First-principles data

[r2SCAN's bands fitted to HSE06's (with spin-orbit coupling)] CuAu-ordered CuInS2: energy gap Eg of the band structure used, at the HSE06+SOC level = 1.19 eV
[HSE06] Ca2VO4 [Fd-3m] (remark: the magnetic order is undecided): largest atom-resolved magnetic moment = 0.75 μ_B, magnetic polarization J = 0.00 T
[HSE06] Mg2CdO3 [Cmc21, orthorhombic]: calculated Eg^dir = 3.55 eV, density = 4.42 g/cm3, energy relative to competing phases = 62 meV atom⁻¹
[PBEsol, with HSE06's band energies] CdZn3S4 [P-43m]: relative contribution of acoustic modes to the resistivity of holes, to the nearest 5% = 10 %, hole transport lifetime τtr = 21 fs, hole mobility along the highest-mobility axis (full matrix elements) = 37 cm² V⁻¹ s⁻¹, abs(S) at nh = 10¹⁸ cm⁻³ (same model) = 530 uV/K, hole DOS effective mass from the HSE06 band structure = 1.63 m₀, weighted hole mobility μ(m*_DOS/me)^(3/2) = 76 cm² V⁻¹ s⁻¹
[r2SCAN+U, with HSE06's ε∞] AlVO3 [R-3, rhombohedral]: ω_max(Γ) with LO–TO splitting = 825 1/cm, maximum principal refractive index n_max = 2.11
[r2SCAN+rVV10] Ba2HgI6 [P21/c, monoclinic]: static dielectric constant ε0 = 12.9
[HISS] Sr4(CN2)N2 [Pnma, orthorhombic]: calculated Eg (HISS) = 2.54 eV, calculated excess of the smallest direct bandgap over the fundamental bandgap at the HISS level = 0.15 eV
[HSE06+D3] PbS2 [P-3m1, trigonal]: atomic volume = 22.8 A^3/atom
[r2SCAN] YCu6In6 [Immm, orthorhombic]: density = 8.50 g/cm3, energy relative to competing phases = -3 meV atom⁻¹, cohesion energy = 3.42 eV per atom, electronic density of states at the Fermi level N(EF) = 0.22 per eV per atom
[r2SCAN] AgSe2 [Pnnm]: calculated band gap = 0.00 eV
[r2SCAN] MnCo6As4 [P-6m2, hexagonal]: density = 8.46 g/cm3, energy relative to competing phases = 78 meV atom⁻¹, cohesion energy = 4.04 eV per atom, electronic density of states at the Fermi level N(EF) = 0.42 per eV per atom
[G₀W₀@r2SCAN, with spin-orbit coupling where it matters, averaged at 300 K, over all directions] AgMgGaSe3 [Cm, monoclinic]: G₀W₀ mean hole effective mass mh* = 0.803 m₀
[r2SCAN] Tb3GaTe2 [C2/m, monoclinic] (remark: 4f moments left out): magnetic moment = 0.00 μ_B/atom
[r2SCAN+DMFT at 600 K with a fixed double counting, paramagnetic] ZrMnSi [Pnma, orthorhombic], double counting: fixed, kelvin: 600: PM-state E_gap (DMFT) = 0.0 eV, maximum DMFT instantaneous local moment √⟨m_z²⟩ = 2.59 μ_B
[HSE06] LiGaSe2 [I-42d, tetragonal]: calculated Eg^dir = 3.17 eV [lab value: band gap = 3.4 eV (powder, optical band gap)]
[r2SCAN] ZnHfN2 [P3m1, trigonal]: incompressibility = 200 GPa
[PBEsol] BaGe7N10 [Pc] (remark: without LO-TO splitting): highest optical phonon frequency at Γ = 949 1/cm
[HSE06 with spin-orbit coupling where it matters, over all directions] BiNb2O6F [Imma, orthorhombic]: CBM effective mass = 0.87 m₀
[r2SCAN+rVV10] ZrGe2O6 [P42/mnm, tetragonal]: density = 5.89 g/cm3, energy relative to competing phases = 130 meV atom⁻¹, cohesion energy = 5.89 eV per atom
[r2SCAN] CuIn3Se5 [C2221]: magnetic moment = 0.00 μ_B/atom
[strained cells' levels (r2SCAN, without spin-orbit coupling)] BaLu2O4 [Pnma, orthorhombic]: conduction-band deformation potential = 1.1 eV
[G₀W₀@r2SCAN] KTa2Te4 [C2/m, monoclinic]: G0W0 band narrowing at the Fermi level (r2SCAN starting point) = -4 %, occupied quasiparticle bandwidth from one-shot GW on r2SCAN = 5.73 eV, Z(EF) from r2SCAN-based G0W0 = 0.648
[HSE06] AgZn2AlSe4 [I-42m, tetragonal]: highest Γ-point phonon frequency without LO–TO splitting (HSE06) = 363 1/cm, HSE06-calculated scattering efficiency S of the strongest Raman band in the 150–450 cm⁻¹ region = 238.4 10⁻⁹ per cm and steradian, sum of HSE06 scattering efficiencies of all Raman peaks from 150 to 450 cm⁻¹ excluding longitudinal optical phonons = 368.1 10⁻⁹ per cm and steradian, integrated intensity of the strongest Raman peak between 150 and 450 cm⁻¹ relative to the whole spectrum (HSE06) = 44 %, position of the strongest Raman peak between 150 and 450 cm⁻¹ (HSE06) = 166 1/cm
[Meep, on r2SCAN] Lu2In [P63/mmc, hexagonal]: ER of the wire-grid polarizer (WGP) at 365 nm = 24.7 dB, wire-grid transmittance T at λ = 365 nm = 65 %